DFT (PBEsol) predicts that Cs2CrBr6 (Fm-3m) (+3% uniaxial strain along [110]) has a net magnetization of 0.2 μB per atom.
MACE-MPA-0+D3(BJ) (machine-learned potential) predicts that rhombohedral Lu2Se3 (R-3m, #166) has a V/N of 27 Å³/atom.
SevenNet-0 (machine-learned potential) predicts that tetragonal Fe5GaZn2 (P4/mmm, #123) (remark: without LO-TO splitting) has a highest phonon wavenumber at q = 0 (without LO–TO splitting) of 251 1/cm.
r2SCAN meta-GGA predicts that Fe5Si (C2/m) (spins ferromagnetic) has a net magnetization of 2.1 μB per atom.
HSE06 hybrid DFT gives trigonal Bi4Se7Si (P-3m1, #164) ((0001) in-plane biaxial strain of -4.5%, no out-of-plane cell relaxation) a computed E_g^dir of 0.582 eV.
SevenNet-l3i5 (machine-learned potential) gives cubic Pd7Ti (Fm-3m, #225) (at p = 3 GPa) a K_0 of 208 GPa.
r2SCAN meta-GGA gives tetragonal Ge2InMgPd8Pt2 (I4/mmm, #139) (biaxially strained by +3.6% in the (001) plane) an a-axis lattice constant of 5.861 Å, a cell length c of 13.37 Å, a ρ_calc of 11.04 g/cm3, an average nearest-neighbor distance of 2.605 Å, a shortest In–X distance (X in the first shell) of 2.822 Å and a longest In–X distance (X = first-shell neighbor) of 2.930 Å.
SevenNet-0+D3(BJ) (machine-learned potential) gives NpF3 (P63/m) a G_Hill of 22.33 GPa, an aggregate Young's modulus Y (VRH) of 59.07 GPa, a second-order elastic constant C11 of 69.66 GPa, a second-order elastic constant C12 of 43.80 GPa, a second-order elastic constant C13 of 41.56 GPa and a second-order elastic constant C33 of 118.6 GPa.
OFR2 gives rhombohedral Ca2Ni9Sr (R-3m, #166) a spin polarization near E_F of -31.02 % and a largest atomic spin magnetic moment of 0.365 Bohr magnetons.
DFT (PBEsol) predicts that tetragonal K2NbO4Tl (I-42m, #121) has a V/N of 20 Å³/atom.
r2SCAN meta-GGA gives spinel Ga2O4Zn a conduction-band effective mass of 0.26 m_0.
PBE0 gives Cs2RbKCd4Sb4 (C2/m) (at 6 GPa) (remark: doubtful: the cell's symmetry or starting geometry may have kept it from a lower structure) a computed bandgap of 0.8 eV.
r2SCAN meta-GGA predicts that Cr3Rh4 (I4/mmm) has an a-axis lattice constant of 2.639 Å, a cell length c of 25.76 Å, a ρ_calc of 10.51 g/cm3 and an average nearest-neighbor distance of 2.541 Å.
DD-RSH-CAM gives LiH3NCl (P21) a computed E_g^dir of 9.019 eV.
rSCAN gives wurtzite-derived BeN2Si (biaxially strained by +1.5% in the (001) plane) a m_h* (harmonic average over directions) of 0.727 m_0.
HSE06 hybrid DFT gives monoclinic BaMg2O7Si2 (C2/c, #15) (biaxially strained by +1.5% in the (001) plane) (remark: without LO-TO splitting) a highest phonon wavenumber at q = 0 (without LO–TO splitting) of 1053 1/cm.
DFT-LDA gives hexagonal AsIn (P63/mmc, #194) a V/N of 22 Å³/atom. Experiment gives AsIn (F-43m) a volume of 27.79 Å³/atom (diffraction).
mBEEF predicts that tetragonal MgRhSc2 (P4/mmm, #123) (same cell size and shape as MgSc2Co) (remark: doubtful) has an average band velocity magnitude at E_F of 3.061 10⁵ m/s.
DFT-LDA predicts that LiBrF6 (R-3m) has a computed E_g^dir of 3.683 eV.
r²SCAN+D3(BJ) gives triclinic C14H14N4O6 (P-1, #2) (at p = 1.5 GPa) (remark: doubtful) a conduction-band effective mass of 3.55 m_0.
vdW-DF3-opt2 predicts that Ca2PdAu3Cd2 (P3m1) (remark: doubtful: it includes the strain energy of another functional's geometry) has a ΔE_f of -0.6 eV/atom.
r2SCAN meta-GGA gives trigonal GeSi5 (P-3m1, #164) a conduction-band effective mass of 0.27 m_0.
HSE06 hybrid DFT predicts that Ba2SeH2 (I4/mmm) (-1.6% uniaxial strain along [100]) has a computed bandgap of 2.9 eV.
r2SCAN meta-GGA gives orthorhombic CuIn5 (Cmmm, #65) a ρ_calc of 7.580 g/cm3, an average nearest-neighbor distance of 2.991 Å, an a-axis lattice constant of 4.277 Å, a b of 13.36 Å, a cell length c of 4.889 Å and an average Cu-site bond length (12 nearest neighbors) of 3.150 Å.
PET-MAD-S 1.6 (machine-learned potential) gives orthorhombic BaCa2N4SrZn2 (Amm2, #38) a ΔE_f of -0.7 eV/atom.
DFT (PBEsol) predicts that cubic Fe2Hf (Fd-3m, #227) has an electronic density of states near the Fermi level (within about 0.2 eV) of 0.828 states/eV per atom, a spin polarization near E_F of -4.65 % and a largest atomic spin magnetic moment of 1.709 Bohr magnetons.
r2SCAN meta-GGA predicts that cubic Ba2O6WZn (Fm-3m, #225) has an onset energy of strong light absorption (abs. coeff. 10/μm) of 3.792 eV, a reflectance R at λ = 589 nm of 15.90 %, an index of refraction at 589 nm of 2.326, an extinction coefficient at 589 nm of 0.000, an index of refraction at 193 nm of 2.112 and an extinction coefficient at 193 nm of 0.500.
HSE06+D3(BJ) gives C26H12Br4FeO2S12 (C2/c) (+1% biaxial strain in the (001) plane) a net magnetization of 0.1 μB per atom.
DFT-LDA predicts that FeIr2 (C2/m) (spins 120° spiral) (remark: doubtful) has a ΔE vs. the FM-start solution of -1.805 meV per Fe atom.
MACE-MPA-0+D3(BJ) (machine-learned potential) gives rhombohedral GeH12SiSr2 (R-3m, #166) (biaxially strained by +2.4% in the (0001) plane) a V/N of 11 Å³/atom.
vdW-DF-C09 predicts that tetragonal AuLiO4Sr2 (P4/mmm, #123) has a ΔE_f of -2.2 eV/atom.
DFT-LDA predicts that hexagonal HfSSe (P63mc, #186) has a computed E_g^dir of 1.355 eV.